DFT results

Task: estimate the SevenNet-0 (machine-learned potential) result for ZnCd3Te4 in P-43m.
Answer: energy of mixing from ZnTe and CdTe in the R3m structure 4.991 meV/atom

Task: estimate the DFT (PBEsol) result for a ZrTaC2(110) slab in P4/mmm (film 4.6 angstroms in thickness).
Answer: work function 3.1 eV

Task: estimate the AM05 result for the (110) surface of ScVMnCo in P4mm (4.1 Å film) (remark: doubtful: it includes the strain energy of another functional's geometry).
Answer: surface energy 2.2 J/m2

Task: estimate the HSE06 hybrid DFT result for the (10-11) surface of TiO2 in P3121 (3.9 Å film).
Answer: calculated band gap 4.1 eV
In experiments on bulk TiO2 (tetragonal), the band gap is 3.05 eV.

Q: What does DFT (PBEsol) give for Ga5P2As2Sb in I-4m2?
A: The lattice constant a is 4.008 Å, the lattice constant c is 28.23 Å, the density is 4.996 g/cm³, the mean distance to the nearest neighbour is 2.434 Å and the shortest distance between two atoms is 2.392 Å.

Q: What does RPBE give for zincblende aluminum antimonide?
A: The calculated band gap is 1.2 eV.
Measurements on AlSb (F-43m) find a band gap of 1.62 eV (300 K).

Task: estimate the HSE06 hybrid DFT result for Mg2CdZn3O6 in C2 (remark: doubtful: it includes the strain energy of another functional's geometry).
Answer: energy of mixing from MgZnO2 and CdZnO2 in the P-4m2 structure 2.369 meV/atom

Task: estimate the DFT (PBEsol) result for Ca3Ag3AsP2 in P-6.
Answer: volume 20 Å³/atom

Q: What does r2SCAN+D3(BJ) give for a sheet of CdCl2 in R-3m (1 layer)?
A: The ionization energy is 8.4 eV.

Q: What does PBE+rVV10L give for a sheet of PbSeO3 in P21/m (2 layers)?
A: The ionization energy is 5.9 eV.

Task: estimate the DFT (PBE) result for LiPdGa2 in Fm-3m.
Answer: lattice constant a 6.186 Å, density 7.094 g/cm³, mean distance to the nearest neighbour 2.679 Å and shortest distance between two atoms 2.679 Å
When LiPdGa2 (Fm-3m) is measured, a = 6.055 Å (diffraction).

Task: estimate the HSE06@PBE result for CaSnF2I2 in P4mm.
Answer: calculated smallest direct gap 2.999 eV

Task: estimate the DFT (PBE) result for a MnFeSe2(11-20) slab in P-3m1 (film 7.6 angstroms in thickness).
Answer: net magnetic moment 1.7 μB/atom

Q: What does DFT (PBEsol) give for a SnBi(100) slab in I-4m2 (film 9.3 angstroms in thickness)?
A: The density of states within about 0.2 eV of the Fermi level is 0.487 states/eV per atom.

Q: What does SCAN give for antimony(III) sulfide in R-3m?
A: The hole mass (harmonic mean over directions) is 0.244 m_e.

Q: What does r2SCAN meta-GGA give for a BaCd2P2(10-11) slab in P-3m1 (film 6.9 angstroms in thickness)?
A: The surface energy is 0.4 J/m2.